First-principles data

Si4GeSn3 [Cm], -1.5% biaxial strain in the (001) plane; GFN1-xTB (tight binding); cell volume per atom 24.9 Å³ per atom
ZrTaNb4N6 [P3m1, #156]; PET-MAD-S 1.6 (machine-learned potential); compression modulus 244 GPa
IrCu3 [Pmm2], on the lattice of IrCo3; GGA-PBEsol; average Fermi velocity 3.726 10⁵ m/s
ordered Si0.5Ge0.5 [Pmma, #51]; GFN1-xTB (tight binding) (remark: without LO-TO splitting); highest phonon wavenumber at q = 0 (without LO–TO splitting) 434 cm-1; vs experiment: Si0.5Ge0.5 (diamond-type random alloy, Fd-3m): highest zone-centre phonon 490 cm⁻¹ (film, 300 K, Raman scattering)
ordered Rb3P0.5As0.5 [P-6m2, #187]; DFT-LDA (remark: doubtful); density of states within about 0.2 eV of the Fermi energy 0.109 states/eV per atom
TaSiC2 [P3m1, #156]; r²SCAN; compression modulus 215 GPa
Sr2ZrMnO6 [P4/mmm]; PW91 (remark: not the ground state; doubtful: it includes the strain energy of another functional's geometry); formation energy from the elements -2.91 eV/atom
B2 AlRh; DFT-LDA; computed electronic band gap 0.00 eV
Ga4PSb2As [Pm, #6]; GGA-PBEsol; cell volume per atom 24.7 Å³ per atom
CoMnSb [I-4m2]; PET-OMat-S (machine-learned potential) (remark: not the ground state); Debye temperature (elastic) 304.5 K
KRbH2O2 [Amm2, #38], at 6 GPa; GGA-PBE; computed smallest direct gap 3.816 eV
TiPtSTe3, ultrathin sheet, -0.75% in-plane biaxial strain; GGA-PBEsol (remark: doubtful); vacuum work function 4.40 eV